[PBEsol] HfWCo2 (P4/mmm, tetragonal): volume = 14 Å³/atom
[RPBE+D3] Si2CGe (R3m, rhombohedral): volume = 15 Å³/atom
[LDA] Pt3Hg (Pm-3m, cubic), biaxially strained by +0.8% in the (111) plane: volume = 16 Å³/atom
[SevenNet-l3i5 (machine-learned potential)] Cd2PtZn (P4/mmm, tetragonal): volume = 18 Å³/atom
[rev-vdW-DF2] GeO (Cmc2_1, orthorhombic), at p = 2 GPa: volume = 14 Å³/atom
[r²SCAN] CdIn2SnO6 (P-6m2, hexagonal): volume = 14 Å³/atom
[MACE-MPA-0 (machine-learned potential)] Ti8Si5Ge3 (C2/m, monoclinic), biaxially strained by -2% in the (100) plane: volume = 15 Å³/atom
[LDA] Hg3Zn5Se8 (Pm), -1% biaxial strain in the (001) plane: volume = 24 Å³/atom
[PET-MAD-S 1.6 (machine-learned potential)] ZrNb4C2N3 (R3m), -1.6% biaxial strain in the (0001) plane: volume = 11 Å³/atom
[SevenNet-0 (machine-learned potential)] Mo2Ru3 (R-3m, rhombohedral): volume = 15 Å³/atom
[PET-OMAD-S (machine-learned potential)] YSc2In2N5 (R3m), -0.75% uniaxial strain along [11-20]: volume = 12 Å³/atom
[PBEsol] CsVMo2O8 (P-3m1), at 4 GPa: volume = 17 Å³/atom [lab value: CsVMo2O8 (P-3m1) at ambient pressure: volume 18.45 Å³/atom (diffraction)]
[PBE] V4InC3 (P63/mmc), +4.5% biaxial strain in the (0001) plane: volume = 12 Å³/atom
[GFN1-xTB (tight binding)] SnGe6Si (R3m), -1% biaxial strain in the (11-20) plane: volume = 25 Å³/atom
[PET-OMAD-S (machine-learned potential)] YTlS2 (P6_3/mmc, hexagonal): volume = 25 Å³/atom
[PET-MAD-S 1.6 (machine-learned potential)] Sc2InAl2N5 (Immm), at 6 GPa: volume = 10 Å³/atom
[PET-MAD-S 1.6 (machine-learned potential)] LiAlF4 (P-43m, cubic): volume = 12 Å³/atom
[PBEsol] Ba2ZrTiO6 (Fm-3m, cubic), uniaxial [110] strain of +1%: volume = 14 Å³/atom
[PBE+D3(BJ)] HfPtSe2Te2 (P2/m): volume = 25 Å³/atom
[PET-MAD-S 1.6 (machine-learned potential)] Nb4CN3 (P3m1): volume = 11 Å³/atom
[GFN1-xTB (tight binding)] Ga8P7As (F-43m, cubic), biaxially strained by +1.5% in the (111) plane: volume = 23 Å³/atom
[PBE] Ge2STe (Cm, monoclinic), biaxially strained by +2% in the (001) plane: volume = 26 Å³/atom
[PBE] AgKBr2 (P4/mmm, tetragonal): volume = 27 Å³/atom
[PET-OMat-S (machine-learned potential)] ZnTiCO (R3m, rhombohedral): volume = 13 Å³/atom